crystal & space group & system & functional & remark & result & experimental value \\
\hline
TiSn3C4 & #156 & - & WC & - & calculated minimum vertical band gap 1.608 eV & - \\
fcc Ag & - & uniaxially strained by -2% along [110] & GGA-PBEsol & - & volume 16.6 Å3/atom & unstrained Ag (Fm-3m): volume = 16.87 Å³/atom (diffraction) \\
SnPb3STeSe2 & #25 & - & r²SCAN & - & enthalpy of mixing ΔH_mix from the Pmm2 end members SnPb3STe3 and SnPb3SSe3 12.34 meV per atom & - \\
ordered Cd0.5Hg0.25Mg0.25S0.25Se0.75 & #6 & - & PET-OMat-S (machine-learned potential) & - & incompressibility 46 GPa & - \\
AgAl4 & #166 & uniaxially strained by +2% along [11-20] & HSEsol & - & D(E) averaged from about 0.2 eV below to about 0.2 eV above E_F 0.271 states/eV per atom; strain energy 3.553 meV per atom; uniaxial stress (+ tensile, − compressive) 3.213 GPa & - \\
ordered Al2Ge0.5Si0.5O5 & #38 & - & r²SCAN & - & ε(0) 11.5 & - \\
Cu3O & P6322 & - & r²SCAN & - & calculated E_gap 0.00 eV & - \\
Al2BN2P & #44 & - & GGA-PBEsol & - & hole conductivity effective mass (directional harmonic mean) 0.449 m₀; isotropic shear modulus μ (Hill approximation) 105.3 GPa; isotropic Young's modulus in the Voigt–Reuss–Hill (VRH) scheme 264.7 GPa; Hill-averaged Poisson ratio 0.257; Vickers hardness H_V from an empirical formula 15.91 GPa & - \\
ZrSi2Ge & #139 & - & r²SCAN & - & D(E) averaged from about 0.2 eV below to about 0.2 eV above E_F 0.489 states/eV per atom; mean Fermi speed 6.334 10⁵ m/s; unscreened plasma energy averaged over polarisation directions 6.706 eV; free-carrier plasma energy in the ab plane 7.005 eV; c-axis unscreened plasma energy 6.065 eV; (ρλ)_avg over directions 8.997 10⁻¹⁶ Ω m² & - \\
HfTiSi & #189 & - & GGA-PBEsol & - & electron-phonon resistivity at 300 K 26.6 μΩ-cm & - \\
CsBeBr3 & #12 & - & GGA-PBEsol & - & calculated E_gap 4.77 eV & - \\
ZrS2Br2 & C2/m & +1% biaxial strain in the (001) plane & HSE06+D3 & - & lattice constant a 6.820 Å; b-axis length 12.17 Å; lattice constant c 7.114 Å; mass density 3.792 g/cm3; average nearest-neighbor distance ⟨d_NN⟩ 2.421 Å; smallest first-neighbour distance of sulfur 2.038 Å & - \\
Pd3Al & I4/mmm & - & LDA & - & D(E) averaged from about 0.2 eV below to about 0.2 eV above E_F 0.501 states/eV per atom; mean Fermi speed 4.928 10⁵ m/s & - \\
KBrCl2 & #166 & - & PET-OMAD-S (machine-learned potential) & - & E_f -1.11 eV atom⁻¹ & - \\
Y2AuZnSi2 & #187 & - & SevenNet-0 (machine-learned potential) & without LO-TO splitting & highest phonon wavenumber at q = 0 (without LO–TO splitting) 315 cm⁻¹ & - \\
MoZn5 & #65 & - & HSE & - & D(E) averaged from about 0.2 eV below to about 0.2 eV above E_F 0.270 states/eV per atom & - \\
Co2Ir & P-6m2 & on the lattice of Ru2Ir & GGA-PBEsol & - & net spin moment 1.34 μ_B/atom & - \\
Na2PbSe2 & P-3m1 & - & r²SCAN & - & volume 27.3 Å3/atom & - \\
Hf2FeCoAl8 & #139 & - & MS0 & - & D(E) averaged from about 0.4 eV below to about 0.4 eV above E_F 0.337 states/eV per atom; spin polarization near the Fermi level 9.80 %; highest spin moment of any atom 1.120 μ_B & - \\
TiSi2O6 & #162 & - & LDA & - & calculated minimum vertical band gap 2.579 eV & - \\
BaV2PdO8 & #147 & (11-20) biaxial strain, ε = -1% & GGA-PBEsol & - & volume 13.8 Å3/atom & - \\
In4GaP4Bi & #44 & - & GFN1-xTB (tight binding) & - & incompressibility 61 GPa & - \\
HfRh2Zn & #123 & - & GGA-PBEsol & - & in-plane ρ_0 × λ (⊥ c) 39.19 10⁻¹⁶ Ω m²; c-axis resistivity scaling figure of merit (ρ_0λ) 31.89 10⁻¹⁶ Ω m²; Hill-averaged Poisson ratio 0.314; v_L (polycrystal) 5.024 km s⁻¹; v_t (polycrystal) 2.617 km s⁻¹; elastic-constant Debye temperature T_D 355.2 K & - \\
CaCuIn2 & Cmcm & at 2 GPa & r²SCAN & - & D(E) averaged from about 0.2 eV below to about 0.2 eV above E_F 0.274 states/eV per atom & - \\
AsSe5F & #1 & - & r²SCAN+D3(BJ) & doubtful & average ε_∞ 7.122; n_avg (long-wavelength limit, mean over directions) 2.669 & - \\
ordered Sn0.3Ge0.7 & #160 & - & r²SCAN & - & volume 26.5 Å3/atom & - \\
Rb2PbSb2 & Ibam & - & GGA-PBEsol & - & lowest q = 0 optical phonon frequency ν_opt (minus sign if imaginary) 29.97 cm⁻¹ & - \\
ordered Ge0.25Si0.75O2 & #65 & - & WC & - & calculated E_gap 3.89 eV & - \\
ZnSn2 & #12 & - & LDA & - & volume 22.4 Å3/atom & - \\
GeSb4Se7 & #164 & [1-100], [0001] shear strain component = +4.5% & HISS & - & calculated minimum vertical band gap 0.475 eV & - \\
Ti6ZnSn & #200 & - & GGA-PBEsol & - & volume 16.5 Å3/atom & - \\
ordered MgSi0.5Ge0.5Se3 & #146 & - & HSE & - & calculated E_gap 1.07 eV & - \\